{"formula": "NbRuIrCu", "sg": "Pmmm, #47", "xc": "vdW-DF-C09", "density of states within about 0.2 eV of the Fermi energy [states/eV per atom]": 0.890, "Fermi velocity averaged over the Fermi surface [10⁵ m/s]": 2.862}
{"formula": "Sr₂MgAu", "sg": "R3m, #160", "xc": "r²SCAN+SOC", "average volume per atom [Å^3/atom]": 37}
{"formula": "LaAgOSe", "sg": "P4/nmm", "xc": "DD-RSH-CAM+SOC", "calculated band gap E_g [eV]": 2.5}
{"formula": "2H-TaSe₂", "case": "-1.6% uniaxial strain along [1-100]", "xc": "rVV10", "density of states within about 0.2 eV of the Fermi energy [states/eV per atom]": 0.856, "strain energy [meV atom⁻¹]": 2.284, "uniaxial stress (tension positive) [GPa]": -2.020}
{"formula": "Sr₂Au₃Ge", "sg": "R3̄m, #166", "case": "-0.75% biaxial strain in the (0001) plane", "xc": "r²SCAN-L", "density of states within about 0.2 eV of the Fermi energy [states/eV per atom]": 0.424, "strain energy [meV atom⁻¹]": 1.338, "average of the two in-plane principal stresses (tension taken as positive) [GPa]": -0.933}
{"formula": "VPd₂Au", "sg": "P4/mmm, #123", "case": "+0.75% uniaxial strain along [100]", "xc": "DFT (PBEsol)", "density of states within about 0.2 eV of the Fermi energy [states/eV per atom]": 0.849, "Fermi velocity averaged over the Fermi surface [10⁵ m/s]": 4.223, "strain energy [meV atom⁻¹]": 0.659, "uniaxial stress (tension positive) [GPa]": 1.791}
{"formula": "Ni₂AuGa", "sg": "P4/mmm, #123", "case": "+2.4% biaxial strain in the (001) plane", "xc": "DFT (PBEsol)", "average volume per atom [Å^3/atom]": 13}
{"formula": "VRh", "sg": "P2/m, #10", "case": "+2% biaxial strain in the (001) plane, other dimensions held", "xc": "HSE06 hybrid DFT", "density of states within about 0.2 eV of the Fermi energy [states/eV per atom]": 0.443, "strain energy [meV atom⁻¹]": 18.18, "average of the two in-plane principal stresses (tension taken as positive) [GPa]": 10.45}
{"formula": "A15 Nb3Sn", "sg": "Pm-3n", "case": "-1.6% uniaxial strain along [001]", "lab value": "unstrained Nb3Sn (Pm-3n): volume = 18.49 Å³/atom (diffraction)", "xc": "MACE-MPA-0 (machine-learned potential)", "average volume per atom [Å^3/atom]": 19}
{"formula": "BaLu₂Se₄", "sg": "Fd3̄m, #227", "lab value": "BaLu2Se4 (Pnma): volume = 27.54 Å³/atom (293 K, diffraction)", "xc": "r2SCAN meta-GGA", "average volume per atom [Å^3/atom]": 33}
{"formula": "Cs₂Rb₂OAt₂", "sg": "I4/mmm, #139", "xc": "HSE06 hybrid DFT", "second-order elastic constant C13 [GPa]": 4.13, "second-order elastic constant C33 [GPa]": 16.76, "second-order elastic constant C44 [GPa]": 1.73, "Poisson's ratio (Hill)": 0.306}
{"formula": "AgCuIn₂Te₄", "sg": "I4̄, #82", "case": "at 2 GPa", "xc": "HSE06 hybrid DFT", "unit-cell parameter a [Å]": 6.285, "unit-cell edge length c [Å]": 12.56, "density [g cm⁻³]": 6.099, "mean nearest-neighbour distance [Å]": 2.651, "minimum distance from Te to its nearest neighbors [Å]": 2.578, "maximum first-shell bond length around tellurium [Å]": 2.789}
{"formula": "face-centered cubic Au", "case": "-1.5% biaxial strain in the (111) plane", "lab value": "unstrained Au (Fm-3m): volume = 16.96 Å³/atom (diffraction)", "xc": "DFT (PBEsol)", "average volume per atom [Å^3/atom]": 17}
{"formula": "Rb₂CaCd₂Te₄", "sg": "C2/m, #12", "xc": "evGW0@PBEsol", "calculated band gap E_g [eV]": 2.4}
{"formula": "Pb₃CdS₄", "sg": "R3̄m, #166", "xc": "r2SCAN meta-GGA", "average volume per atom [Å^3/atom]": 25}
{"formula": "cadmoselite (CdSe)", "case": "-0.75% uniaxial strain along [11-20]", "lab value": "unstrained CdSe (α, P63mc): band gap = 1.74 eV (298 K)", "xc": "HSE06 hybrid DFT", "calculated lowest direct bandgap [eV]": 1.538}